Crystal & Space group & measured & Method & V/N [Å³/atom] \\
\hline
NaVSi2O6 & No. 15 & volume = 10.67 Å³/atom (diffraction) & SCAN & 10.6 \\
DyAs & Fm-3m & volume = 24.14 Å³/atom (diffraction) & HSE06+D3 & 23.2 \\